1. zirconium hafnium oxide ZrHfO4 in P21, #4, lattice parameters set to ZrTiO4 values: r²SCANh theoretical smallest direct gap 5.603 eV
2. TiSi2O6 in C222, #21, pressure: 3 GPa: HSE06 hybrid DFT theoretical smallest direct gap 6.242 eV
3. Al4P2AsSb in Pmm2, #25, +1.5% uniaxial strain parallel to [001]: DFT (PBE) theoretical smallest direct gap 0.757 eV
4. alpha-GaPO4 in P3121, -1.5% uniaxial strain along [11-20]: HSE06@PBE theoretical smallest direct gap 6.447 eV; vs experimental value: unstrained GaPO4 (P3121): band gap 7.1 eV
5. BiInSb2Te6 in R3m: r²SCAN+rVV10 (remark: doubtful: the gap is so narrow that the bands may be crossed or inverted) theoretical smallest direct gap 0.537 eV
6. tetradymite-type Sb2SeTe2, +1.5% uniaxial strain parallel to [11-20]: PBEsol0 (remark: doubtful: the step to a band edge, which was taken from another method's bands, may not hold here) theoretical smallest direct gap 0.158 eV; vs experimental value: unstrained Sb2SeTe2 (R-3m): band gap 0.34 eV (296 K, optical transmission)
7. boron nitride in F-43m, #216, ε_biax = +2% in the (001) plane: PBE0 theoretical smallest direct gap 10.76 eV; vs experimental value: BN (hexagonal (h-BN), P63/mmc): smallest direct gap 6.45 eV (film, doped, 300 K, photocurrent excitation spectroscopy)
8. Cd3S2Se in P3m1, #156: HSE06 hybrid DFT theoretical smallest direct gap 1.535 eV
9. scandium gallium nitride ScGaN2 in R-3m, #166, lattice parameters set to ScInN2 values: HSEsol+SOC theoretical smallest direct gap 2.626 eV
10. Al3AsSb2 in Imm2, on the lattice of Ga3AsSb2: HSEsol theoretical smallest direct gap 1.742 eV
11. cesium silicofluoride in Fm-3m, #225: DFT-LDA theoretical smallest direct gap 7.543 eV
12. sodium lithium chloride Na3Li2Cl5 in C2/m, #12: WC theoretical smallest direct gap 5.148 eV